We ran HSE06 on AlAu3O6 (C2/m, No. 12) (-0.5% strain applied along the [010] axis) and found that its volume per atom is 12 Å3/atom.
We ran HSE06 on Ag5Al3 (P3m1, No. 156) and found that its formation enthalpy is 0.0 eV per atom.
We ran r2SCAN+rVV10 on CoSbS3 (C2/m) and found that its formation enthalpy is -0.3 eV per atom.
We ran HSE06 on SrSbVO5 (P-1) (-3% biaxial strain in the (100) plane) and found that its volume per atom is 16 Å3/atom.
When InAlAs2 (P3m1) (-3% biaxial strain in the (11-20) plane, other dimensions held) is calculated with PET-OMAD-S (machine-learned potential), the energy relative to the unstrained structure is 21.42 meV/atom and the mean in-plane stress σ∥ (positive = tensile) is -4.746 GPa.
When SiBr4 (C2/c, No. 15) (at 8 gigapascals) is calculated with r2SCAN, the average electron effective mass is 1.23 m0.
When Cr3FeCo4 (I4/mmm, No. 139) is calculated with LDA (remark: doubtful), the net magnetic moment μ is 0.1 μB per atom.
We ran PET-OMat-S (machine-learned potential) on Ir12FeCo2 (I4/m, No. 87) and found that its C44 is 227.8 GPa, its VRH Poisson's ratio is 0.210, its polycrystalline longitudinal sound velocity is 5.062 km/s, its vt (polycrystal) is 3.066 km/s and its Debye temperature derived from elastic moduli is 420.4 K.
We ran PBEsol on ZnMn2SnO6 (R3) (spins alternating (0001) planes) and found that its net magnetic moment μ is 0.2 μB per atom.
We ran PBEsol on Cs3Cl2Br (P-6m2, No. 187) (+1.6% uniaxial deformation along [0001], cell otherwise fixed) (remark: without LO-TO splitting) and found that its highest-frequency Γ mode without LO–TO splitting is 142 cm⁻¹.
We ran r2SCAN on Pb7Bi2 (P-31m, No. 162) (-2.4% isotropic strain within the (0001) plane) and found that its mass per unit volume is 11.26 g/cm³ and its lattice strain Δd/d0 of the (0001) planes is 2.391 %.
When GaMnIr2 (P4/mmm, No. 123) (up-up-down magnetic order) is calculated with OFR2, the net magnetic moment μ is 0.3 μB per atom.
When ZnGeO3 (Pnma) is calculated with TASK, the calculated direct band gap is 3.587 eV.
We ran PBEsol+DMFT on MnFe2PtNi2 (P4mm, No. 99) (+2% isotropic strain within the (001) plane) and found that its largest lasting magnetic moment of any d shell in the paramagnetic regime is 3.510 μ_B and its largest instantaneous d-electron local moment is 3.676 μ_B.
We ran optB86b-vdW on CaNiN (P42/mmc) and found that its formation enthalpy is -0.8 eV per atom.
When CaPdSi (P21/c) is calculated with MACE-MPA-0 (machine-learned potential), the formation enthalpy is -0.8 eV per atom.
When Hf5Zn (P4/mmm, No. 123) is calculated with PBEsol, the formation enthalpy is 0.0 eV per atom.
When Pb2Mg6Se4Te3S (Fmm2, No. 42) is calculated with HSE06, the calculated band gap is 1.9 eV.
We ran HSE06 on Zn6SSe2Te3 (Amm2, No. 38) and found that its mass per unit volume is 5.253 g/cm³, its nearest-neighbor distance averaged over all atoms is 2.491 angstrom, its unit cell dimension a is 12.50 angstrom, its unit cell dimension b is 8.331 angstrom and its lattice parameter c is 11.72 angstrom.
When CrNiSn (F-43m, No. 216) is calculated with PBEsol (remark: not the ground state), the mass per unit volume is 7.941 g/cm³, the nearest-neighbor distance averaged over all atoms is 2.498 angstrom, the unit cell dimension a is 5.768 angstrom and the average Cr-site bond length (4 nearest neighbors) is 2.498 angstrom.
When AgF2 (Immm, No. 71) (+4.5% isotropic strain within the (010) plane) is calculated with vdW-DF-cx, the volume per atom is 14 Å3/atom. In the lab, unstrained AgF2 (Pbca) shows a volume of 13.80 Å³/atom (diffraction).
When ordered TiSe1.2Te0.8 (P-3m1, No. 164) is calculated with rVV10, the volume per atom is 25 Å3/atom.
When TiMnV4Mo2 (Pmmn, No. 59) (-0.8% isotropic strain within the (001) plane) is calculated with SevenNet-l3i5 (machine-learned potential), the energy relative to the unstrained structure is 1.218 meV/atom and the mean in-plane stress σ∥ (positive = tensile) is -1.748 GPa.
We ran HSE06 on Zr2TiCo3Cu6 (Fmmm, No. 69) (-1.6% isotropic strain within the (001) plane) and found that its volume per atom is 13 Å3/atom.
When MnPd3Zn4 (P4/mmm, No. 123) (-2% isotropic strain within the (001) plane) is calculated with PBEsol, the lattice strain Δd/d0 of the (001) planes is 3.671 %.
We ran HSE06 on ScRuZn5 (P4/mmm, No. 123) and found that its electronic density of states near the Fermi level (within about 0.2 eV) is 0.504 states/eV per atom.
When Sr2ZrIrO6 (C2/m, No. 12) is calculated with r2SCAN, the mass per unit volume is 7.054 g/cm³, the nearest-neighbor distance averaged over all atoms is 2.116 angstrom, the unit cell dimension a is 9.844 angstrom, the unit cell dimension b is 5.677 angstrom, the lattice parameter c is 5.738 angstrom and the lattice angle β of the conventional cell is 125.5 deg.
We ran PBEsol on ordered Ga0.5Al0.5N (Cm, No. 8) and found that its hole effective mass mh* harmonically averaged over directions is 0.582 m0.
When ZnGa2GeO6 (P-3m1, No. 164) is calculated with HSE06+D3(BJ), the calculated direct band gap is 0.910 eV.
When Cs2LiVI6 (P-3m1, No. 164) (+1% strain applied along the [0001] axis) is calculated with vdW-DF2, the net magnetic moment μ is 0.2 μB per atom.
When VMn3Se6 (R-3, No. 148) (+1.6% isotropic strain within the (0001) plane) is calculated with SevenNet-0 (machine-learned potential), the energy relative to the unstrained structure is 2.814 meV/atom and the mean in-plane stress σ∥ (positive = tensile) is 1.353 GPa.
We ran PET-OMat-S (machine-learned potential) on Ag4S3 (I4_1/amd, No. 141) and found that its C11 is 56.43 GPa, its C12 is 33.19 GPa, its C13 is 52.04 GPa, its C33 is 94.52 GPa and its C44 is -3.60 GPa.